Simulation summary

PBE gives a B_C center (site 2 of 5) in GeSi5C5Sn in P3m1 (x_B = 20%) a lattice parameter a of 3.246 Å, a unit-cell parameter c of 17.14 Å, an average distance from the dopant site to its 4 nearest neighbors of 2.130 Å and an atomic volume change ΔΩ/Ω_0 of 1.946 %.
PBE0@PBE gives paraelectric LiTaO3 a calculated band-gap energy of 5.75 eV. As measured, LiTaO3 (R3c) has a band gap of 4.71 eV (UV absorption edge).
PBEsol gives a neutral C vacancy in NbMoCN in P3m1 (36-atom cell, from the pure elements) a defect formation energy of 1.00 eV.
PBEsol gives S substituting for P (next to 1 Ge, 2 Mg and 1 Zn) in Mg2ZnSi2GeP6 in Cm (16.7% S) a lattice parameter a of 6.663 Å, a cell length b of 11.70 Å, a unit-cell parameter c of 6.400 Å, an average distance from the dopant site to its 4 nearest neighbors of 2.380 Å and an atomic volume change ΔΩ/Ω_0 of 0.128 %.
r2SCAN predicts that AlCu in C2/m has a density of states within about 0.2 eV of the Fermi energy of 0.303 states/eV per atom.
PBEsol predicts that RuCuAl4 in R-3m has a density of states within about 0.4 eV of the Fermi energy of 0.388 states/eV per atom.
rev-vdW-DF2 gives a neutral Cu interstitial in TiSnS2Se2 in P3m1 (24-atom cell) (remark: doubtful: the moment doesn't fit the electron count, so bands are partly filled on this k-mesh) a calculated gap between the highest occupied and lowest unoccupied levels of 0.000 eV.
PBE gives Mg6SnZnO8 in C2/m a Voigt–Reuss–Hill shear modulus of 75.31 GPa, an E_VRH of 191.1 GPa and a ν (Hill average) of 0.269.
r2SCAN+rVV10 gives Ge a Voigt–Reuss–Hill shear modulus of 55.19 GPa, an E_VRH of 133.2 GPa, a C11 of 129.8 GPa, a C12 of 48.41 GPa, a C44 of 67.69 GPa and a ν (Hill average) of 0.206. As measured, it has a shear modulus of 54.5 GPa (isotropic aggregate from single-crystal elastic data), a Young's modulus of 131.9 GPa (298 K), a C11 of 128.35 GPa (single crystal, 298 K), a C12 of 48.3 GPa (single crystal, 300 K), a C44 of 67.1 GPa (diamond structure) and a Poisson's ratio of 0.207 (isotropic average of measured elastic constants).
LDA gives a sheet of MoSeTe in C2/m (1-layer) an energy of cleavage of 0.23 J m-2.
MACE-MPA-0 (machine-learned potential) gives a neutral Va_B center in Be2TaVB2 in P-6m2 (24 atoms per supercell, pure elements as reference) a defect formation energy of 2.72 eV.
optB88-vdW gives Li3Al2(10-11) surface in R-3m (thickness t = 11.1 Å) (remark: doubtful: it includes the strain energy of another functional's geometry) a surface energy γ of 0.90 J m-2.
PBE gives a neutral H_i center in ordered Na0.6K0.4F in R-3m (30 atoms per supercell, pure elements as reference) (remark: doubtful: it includes the strain energy of another functional's geometry) a defect formation energy of 2.99 eV.
r2SCAN+D3(BJ) gives ordered Ga1.5Al0.5O3 in R3 a calculated largest eigenvalue gap in the neighborhood of the Fermi level of 3.688 eV and a calculated gap between the highest occupied and lowest unoccupied levels of 3.688 eV. In experiments on Ga1.5Al0.5O3 (alloy, monoclinic beta, C2/m), the band gap is 5.15 eV (film, XPS energy loss onset).
HSE06 predicts that a Ba_Rb center in RbMo3Te3 in P63/m (on 1 of 4 sublattice sites) (remark: doubtful) has a total magnetic moment per cell of 2.999 μB.
PBE+D3 gives ordered Mg0.25Zn0.75O(11-20) surface in P3m1 (thickness t = 8.1 Å) a calculated band-gap energy of 1.67 eV. Experiment gives Mg0.25Zn0.75O (alloy, P63mc) a band gap of 3.83 eV (film, optical absorption).
r2SCAN gives the (110) surface of alpha-CsCl in Pm-3m (14.1 Å film) an EA of 0.52 eV.
LDA predicts that ZrGe2Si3N8 in C2/m has an average electron effective mass of 0.35 m0.
PBEsol gives the (110) surface of NbFeZn2 in P4/mmm (3.9 Å film) a surface energy γ of 1.83 J m-2.
PBEsol gives Na2TaNbO6 in Fm-3m a ν (Hill average) of 0.265, a longitudinal wave velocity of the polycrystalline aggregate of 7.890 km/s, a v_t (polycrystal) of 4.463 km/s and an elastic-constant Debye temperature T_D of 640.4 K.
HSE06 gives KMnS2 in C2/c a calculated band-gap energy of 0.70 eV.
PBE gives a W_Ta center in TaPbSe2 in P-6m2 (x_W = 25%) (remark: doubtful) a density of states within about 0.4 eV of the Fermi energy of 0.254 states/eV per atom.
PBE predicts that a (100) film of SnBi (around 9 angstroms thick, outermost tin swapped out for lead) (remark: doubtful) has a density of states within about 0.2 eV of the Fermi energy of 0.474 states/eV per atom.
PBEsol predicts that Ca2SbCl(11-20) surface in P3m1 (thickness t = 4.6 Å) has a surface energy γ of 0.45 J m-2.
MACE-MPA-0 (machine-learned potential) predicts that CuZnSe2 in R3m has a Voigt–Reuss–Hill shear modulus of 17.73 GPa, an E_VRH of 48.04 GPa, a C11 of 89.33 GPa, a C12 of 42.46 GPa, a C13 of 36.22 GPa and a C33 of 88.84 GPa.
PBE predicts that a neutral Ta_Hf center in HfTa3C4 in Pm-3m (32 atoms per supercell, pure elements as reference) (remark: doubtful) has a defect formation energy of 0.74 eV.
PBEsol gives the (010) surface of TaNbC2 in C2/m (6.3 Å film) a density of states within about 0.2 eV of the Fermi energy of 0.431 states/eV per atom.
PBEsol predicts that ordered Mg0.2Zn0.8O in Imm2 has a calculated band-gap energy of 1.01 eV. Measurements on Mg0.2Zn0.8O (alloy, wurtzite, P63mc) find an optical gap of 3.75 eV (film, 300 K, nominal composition, Mg fraction 0.1725 by EDX, Tauc plot of absorption).
HSE06 predicts that a P_S center (site 4 of 4) in Zn3Al2S6 in R3 (x_P = 4.17%) has a calculated largest eigenvalue gap in the neighborhood of the Fermi level of 3.183 eV, a calculated gap between the highest occupied and lowest unoccupied levels of 0.472 eV, a total magnetic moment per cell of 1 μB and a highest spin magnetic moment among all atomic sites of 0.215 μB.
HSE06 gives Al5PAs3Sb(010) surface in Imm2 (thickness t = 4.1 Å) a calculated band-gap energy of 2.07 eV.
PBE gives Mg2HgZn2Te5 in R3m a bulk modulus of 37 GPa.
revTPSS predicts that a neutral v_Ga center in InGaPSb in R3m (biaxially strained by -0.75% in the (0001) plane (ordered-cell indices), supercell of 28 atoms) has a calculated gap between the highest occupied and lowest unoccupied levels of 0.000 eV.